Simulation summary

We ran r²SCAN on the (100) surface plane of Ga2Si2O7 [C2/c] and found that its adsorption energy of H2O is -1.15 eV. We ran r2SCAN+rVV10 on In3Se [R-3m] and found that its net moment is 0.00 μB/atom. We ran r²SCAN on BiPb4 [R-3m] and found that its bulk modulus is 46 GPa. We ran GGA-PBEsol on Zr2As3Se [P4mm] and found that its bulk modulus is 120 GPa. We ran r²SCAN on GdNi2Hg [Pmma] and found that its shear modulus is 46 GPa and its Young's modulus is 120 GPa. We ran r²SCAN on InPt4Pr [F-43m] and found that its volume is 18.8 Å³/atom. We ran r2SCAN+rVV10 on TiNa2Te3 [C2/m] and found that its energy of formation is -0.97 eV/atom. We ran HSEsol on MgGeAs2 [I-42d] and found that its calculated band gap is 1.57 eV. We ran r²SCAN on PdSe [P42/m] and found that its adsorption energy of H by r2SCAN is -0.20 eV. When the (001) surface plane of Rh5LaP2 [Immm] is calculated with r²SCAN, the work function is 3.07 eV. We ran r²SCAN on Ni3HfP2 [C2/m] and found that its density is 9.31 g/cm³, its energy above competing phases is 27 meV/atom, its cohesive energy is 5.37 eV/atom and its states at Fermi level is 0.45 per eV per atom. When Y2AsTe [R-3m] is calculated with r2SCAN+rVV10, the volume is 26.6 Å³/atom. When the (201) surface plane of SnAcO [P4/nmm] is calculated with r²SCAN, the surface energy is 0.63 J/m2. When Ti2PbO5 [Pmmn] is calculated with r2SCAN+rVV10, the calculated band gap is 2.47 eV. When BeCdS2 [Pna21] (carriers: holes) is calculated with HSE, the hole mass in HSE06, in the lightest direction is 0.68 mₑ, the hole mass in HSE06, in the heaviest direction is 1.68 mₑ, the assured density-of-states mass of the holes in HSE06 is 1.08 mₑ, the complexity factor of the holes in HSE06 is 1.1, the assured complexity factor of the holes in HSE06 is 1.1 and the least vertical distance from the holes' band to the next, near its edge, in HSE06 is 0.03 eV. We ran r²SCAN on TaZr3N4 [R-3m] and found that its shear modulus is 161 GPa and its Young's modulus is 406 GPa. When Al7MnY8O24 [P-1] is calculated with r2SCAN0, the calculated band gap is 4.34 eV. We ran r²SCAN on Zr3N2 [Immm] and found that its volume is 14.7 Å³/atom. We ran r²SCAN on ZnNdAsO [P4/nmm] and found that its density is 6.78 g/cm³ and its energy above competing phases is -92 meV/atom. We ran r2SCAN+rVV10 on Mo3TiSb4O4F36 [P1] and found that its bulk modulus is 16 GPa. We ran r²SCAN on Pa3Ge [Pm-3m] (remark: with spin-orbit coupling) and found that its energy above competing phases is 48 meV/atom. When a neutral O-site vacancy in NbLaNaKO5 [P4/nmm] is calculated with r²SCAN, the change of the net moment by a vacancy is 0.00 μB. When ZnSrO2 [Pnma] is calculated with a hybrid's calculation of manganese's light (HSE06 ΔSCF on r2SCAN+U's structure, scaled to measurement), the energy of Mn²⁺'s emission is 2.141 eV. When Ca3TlN [Pm-3m] is calculated with r2SCAN+rVV10, the density is 4.79 g/cm³, the energy above competing phases is 25 meV/atom, the cohesive energy is 3.55 eV/atom and the states at Fermi level is 0.55 per eV per atom.